Calculated properties

vdW-DF2 predicts that Rh4Pt6NiRu [P-1, no. 2] has a DOS within ~0.4 eV of EF of 1.479 states/eV per atom, a DOS spin polarization near EF of -0.21 % and a maximum local spin moment of 0.062 μ_B. PBEsol gives Nb2MnFeIr2Al2 [P-4m2, no. 115] (remark: without LO-TO splitting) a highest-frequency Γ mode without LO–TO splitting of 360 cm^-1. GW (G₀W₀@HSE06) gives LiAgAlInS4 [I-4, no. 82] (+0.75% shear strain between [001] and [100]) a theoretical direct band gap of 3.646 eV. rVV10 predicts that CrFe5Tl2 [I4/mmm, no. 139] has a magnetization M of 1.32 Bohr magnetons per atom. WC predicts that Cd2Zn2STe3 [R3m, no. 160] has a V/N of 28.3 Å³/atom. TM gives Cd2SnGeAs4 [Ama2, no. 40] (remark: doubtful: it includes the strain energy of another functional's geometry) a total-energy difference E − E(ordered I-42m) of 32.37 meV atom⁻¹. optB88-vdW predicts that HfZr2TaSe8 [P2/m, no. 10] has a theoretical bandgap of 0.00 eV. LDA gives C14H18Br2At2N2 [P-1, no. 2] (remark: doubtful) an effective mass of electrons of 3.76 mₑ. SCAN gives B2 TiPd [Pm-3m, no. 221] (at 2.5 GPa) a V/N of 15.3 Å³/atom. In the lab, TiPd (Pm-3m) at ambient pressure shows a volume of 16.08 Å³/atom (diffraction). PET-MAD-S 1.6 (machine-learned potential) gives MgZr2Pt9 [P4/mmm, no. 123] a V/N of 16.0 Å³/atom. r²SCAN+D3(BJ) gives WSnS2Se2 [R3m] (at 1.5 GPa) a unit-cell parameter a of 3.430 angstrom, a c of 36.73 angstrom, a density of 6.982 g/cm³, a mean nearest-neighbour (NN) spacing of 2.538 angstrom, a minimum distance from Sn to its nearest neighbors of 2.545 angstrom and a maximum first-shell bond length around tin of 2.651 angstrom. PET-OMAD-S (machine-learned potential) gives Zr3AlN [Cmcm, no. 63] (+1% uniaxial strain along [010]) a V/N of 17.2 Å³/atom. PBEsol+SOC gives H4Pb2CuO4I2 [P4mm, no. 99] a maximum local spin moment of 0.583 μ_B and a maximum absolute m_orb over all atomic sites of 0.113 μ_B. PBEsol predicts that Fe6Pt3PdNi2 [P4/mmm] has a theoretical bandgap of 0.00 eV. r²SCAN gives Cr2Mn [C2/m, no. 12] (+3% biaxial strain in the (010) plane) a DOS within ~0.2 eV of EF of 1.207 states/eV per atom, a strain energy of 33.72 meV atom⁻¹ and an avg. in-plane stress (+ = tension) of 15.42 GPa. HSE06 predicts that MnCoPd2Ni2 [P2/m, no. 10] (-0.75% uniaxial strain along [010]) has a DOS within ~0.2 eV of EF of 0.216 states/eV per atom, a DOS spin polarization near EF of -13.65 % and a maximum local spin moment of 4.125 μ_B.